Computed values

Calculations on Fe$_{4}$InGa in P$\bar{3}$m1, No. 164 (periodic 1/1 multilayer) with LDA yield an elastic constant C$_{13}$ of 113.0 GPa, an elastic constant C$_{33}$ of 273.2 GPa, an elastic constant C$_{44}$ of 62.39 GPa, a highest spin moment of any atom of 2.165 Bohr magnetons, a magneto-crystalline anisotropy energy per atom (positive values indicate an easy axis) of -0.060 meV per atom and a magnetocrystalline anisotropy energy density (positive for an easy axis) of -0.769 MJ/m³.

With LDA, we obtain for Mo$_{2}$CoNi in I4/mmm, No. 139 an enthalpy of formation of 0.0 eV per atom.

With LDA, we obtain for TaCoMo in P$\bar{4}$m2, No. 115 (periodic 2/2 multilayer) (remark: doubtful: it includes the strain energy of another functional's geometry) an enthalpy of formation of 0.0 eV per atom.

With LDA, we obtain for Zr2HfGeO8 in I-4 (1 + 1 superlattice) an average volume per atom of 11 Å3/atom.

Calculations on Ga$_{2}$RuIr in Fm$\bar{3}$m, No. 225 with HSE06 yield a N(E) within ~0.4 eV of E$_{F}$ of 0.201 states/eV per atom.

Calculations on HfCoPdIn in P4/nmm, No. 129 with PET-OMat-S (machine-learned potential) yield a bulk modulus B of 146 GPa.

Calculations on Cu$_{10}$AlIn in P$\bar{6}$2m, No. 189 (periodic 1/1 multilayer) with r2SCAN yield an enthalpy of formation of -0.1 eV per atom.

With PET-OMat-S (machine-learned potential), we obtain for CaCe$_{3}$S$_{4}$ in Cmmm, No. 65 a Debye temperature derived from elastic moduli of 326.4 K.

Calculations on HfGaSn$_{2}$ in I4/mmm, No. 139 with r2SCAN yield a computed VBM–CBM gap of 0.0 eV.

Calculations on a two-dimensional structure of PbZnSeTe (180°-twisted bilayer, Se-on-Te stacking) with GLLB-SC yield a computed VBM–CBM gap of 1.6 eV.

Calculations on YPt$_{2}$Pb in P6$_{3}$/mmc, No. 194 with PBEsol yield a N(E) within ~0.4 eV of E$_{F}$ of 0.479 states/eV per atom.

With LC-ωPBE, we obtain for BaLaNO in R3m, No. 160 a computed VBM–CBM gap of 6.9 eV.

With PET-MAD-S 1.6 (machine-learned potential), we obtain for tetragonal Ba₂HFI₂ in P4̄m2 (1/1 superlattice) a Debye temperature derived from elastic moduli of 186.5 K.

With optB88-vdW, we obtain for YLuH$_{2}$ClI$_{3}$ in P3m1, No. 156 (periodic 2/2 multilayer) a hole conductivity effective mass (directional harmonic mean) of 1.428 m₀.

With HSE06, we obtain for Cs$_{2}$AuCuTeSe in C2/m, No. 12 (periodic 2/2 multilayer) an average bond length from Se to its 2 closest atoms of 2.377 Å and an average bond length from Te to its 2 closest atoms of 2.536 Å.

Calculations on MgZnC in P3m1, No. 156 (periodic 3/3 multilayer) with PBEsol yield a hole conductivity effective mass (directional harmonic mean) of 0.127 m₀, a G$_{VRH}$ of 79.22 GPa, an E$_{VRH}$ of 193.6 GPa, a ν$_{H}$ of 0.222, a speed of sound (longitudinal, polycrystalline) of 6.927 km s⁻¹ and a v$_{t}$ (polycrystal) of 4.143 km s⁻¹.

With PBEsol, we obtain for SrInSnH in P3m1, No. 156 a hole conductivity effective mass (directional harmonic mean) of 0.090 m₀.

With HSE06, we obtain for CsRbAgCuTe2 in P3m1 (1 + 1 superlattice) a density of 5.128 g/cm^3, an avg. NN distance r$_{NN}$ of 3.086 Å, a lattice constant a of 4.693 Å, a unit cell dimension c of 10.95 Å, an average bond length from Cs to its 12 closest atoms of 3.928 Å and an average bond length from Rb to its 12 closest atoms of 3.777 Å.

With HSE06, we obtain for Mg$_{2}$STe in I$\bar{4}$2d, No. 122 a computed VBM–CBM gap of 3.4 eV.

With optB88-vdW, we obtain for WC-type TaC (remark: doubtful: it includes the strain energy of another functional's geometry) an enthalpy of formation of -0.3 eV per atom. In the lab, TaC (Fm-3m) shows a formation enthalpy of -144.63 kJ/mol (298 K).

With PET-OMat-S (machine-learned potential), we obtain for FeCoZnSi in P4/mmm, No. 123 (periodic 1/1 multilayer) a bulk modulus B of 173 GPa.

Calculations on Ti4Cu3Ni3 in Cmmm (1 + 1 superlattice) with HSEsol yield a N(E) within ~0.4 eV of E$_{F}$ of 0.362 states/eV per atom, a spin polarization ratio near the Fermi energy of 20.17 % and a highest spin moment of any atom of 0.877 Bohr magnetons.

Calculations on LaAuCuGaSn in P4/nmm, No. 129 (periodic 1/1 multilayer) with PET-OMat-S (machine-learned potential) yield a G$_{VRH}$ of 29.53 GPa, an E$_{VRH}$ of 78.69 GPa, an elastic constant C$_{11}$ of 110.9 GPa, an elastic constant C$_{12}$ of 45.64 GPa, an elastic constant C$_{13}$ of 71.31 GPa and an elastic constant C$_{33}$ of 112.7 GPa.

Calculations on Ca2MgH6 in P-3m1 with LDA yield an enthalpy of formation of -0.6 eV per atom.

Calculations on ZrWSe$_{4}$ in R3m, No. 160 (periodic 2/2 multilayer) with rVV10 yield a N(E) within ~0.4 eV of E$_{F}$ of 0.284 states/eV per atom, a G$_{VRH}$ of 21.55 GPa, an E$_{VRH}$ of 55.60 GPa, an elastic constant C$_{11}$ of 126.6 GPa, an elastic constant C$_{12}$ of 50.97 GPa and an elastic constant C$_{13}$ of 12.87 GPa.

Calculations on AlGaS$_{2}$Te in Imm2, No. 44 (periodic 1/1 multilayer) with PET-OMat-S (machine-learned potential) yield an enthalpy of formation of -0.7 eV per atom.

Calculations on CdSiN$_{2}$ in I$\bar{4}$2d, No. 122 with PBEsol yield an electron effective mass of 0.30 m₀.

With PBEsol, we obtain for LaScAg2Cd2P4 in P3m1 (1 + 1 superlattice) an enthalpy of formation of -0.6 eV per atom.

Calculations on Hf$_{3}$Si in Pm$\bar{3}$n, No. 223 with MVS yield a computed VBM–CBM gap of 0.0 eV.

Calculations on Sr$_{2}$MnZnO$_{2}$SeS in P3m1, No. 156 (periodic 1/1 multilayer) with HSE06 yield a highest spin moment of any atom of 4.449 Bohr magnetons and a median optical transition energy E$_{med}$ of 7.900 eV.

Calculations on alpha-AgGaO$_{2}$ with HSE06 yield a computed VBM–CBM gap of 2.0 eV. In experiments on it, the band gap is 2.5 eV (3-layer polytype, powder, diffuse reflectance).

Calculations on CVMo in P3m1 (1 + 1 superlattice) with rev-vdW-DF2 (remark: doubtful: it includes the strain energy of another functional's geometry) yield an enthalpy of formation of -0.4 eV per atom.